DFT results

With LDA, we obtain for Si₃GeSn₂ (space group P3m1, no. 156) a lowest zone-center optical phonon frequency (negative if imaginary) of 53.73 1/cm.
In the lab, Si3N4 (P63/m) shows a formation enthalpy of -828 kJ/mol (powder, 298.15 K, fluorine combustion calorimetry). Calculations on β-Si₃N₄ with LDA yield a formation enthalpy of -1.47 eV atom⁻¹.
With r²SCAN, we obtain for Sc₃CoAl₃Sn₂ (space group P6̄2m, no. 189) a resistivity ρ at 300 K of 27.5 μΩ cm.
Calculations on AgHg₂GaTe₄ (space group I4̄2m, no. 121) with r²SCAN0 yield a calculated direct band gap of 1.420 eV.
Calculations on TaNiSi (space group F-43m) (+1% biaxial strain in the (001) plane) with TM yield a cell volume per atom of 14.9 Å³/atom.
Calculations on TaZrWMo (space group P4mm, no. 99) with PET-OMat-S (machine-learned potential) yield a cell volume per atom of 17.8 Å³/atom.
With r²SCAN+D3(BJ), we obtain for Al₄TeS₃ (space group Cm, no. 8) (remark: doubtful) an electron band mass of 0.60 mₑ.
Calculations on Ba6HfO8 (space group Fm-3m) with HSE yield a unit-cell parameter a of 10.74 Å, a calculated density of 6.062 g/cc, an average distance from each atom to its closest neighbor of 2.433 Å and an average distance between Ba and its 6 nearest neighbours of 2.721 Å.
With PET-OMat-S (machine-learned potential), we obtain for Ca₅NbO₆ (space group C2/m, no. 12) (+2.4% axial strain along [100] at fixed cross-section) (remark: without LO-TO splitting) a top zone-centre optical mode of 421 1/cm.
Calculations on NaAlPoTe (space group Ima2, no. 46) with r²SCAN yield an ε(0) of 20.1.
With r²SCAN+D3(BJ), we obtain for BaTaNbO₆ (space group Cm, no. 8) (remark: doubtful) a direction-averaged hole mass mh (harmonic mean) of 1.370 mₑ.
As measured, ZnO (zincite, P63mc) has a density of 5.6 g/cm³ (synthetic). Calculations on ZnO (space group R3m, no. 160) with r²SCAN yield a calculated density of 5.723 g/cc, an average distance from each atom to its closest neighbor of 1.971 Å, a unit-cell parameter a of 3.231 Å, a lattice parameter c of 39.17 Å and an average of the 4 shortest interatomic distances from the O site of 1.972 Å.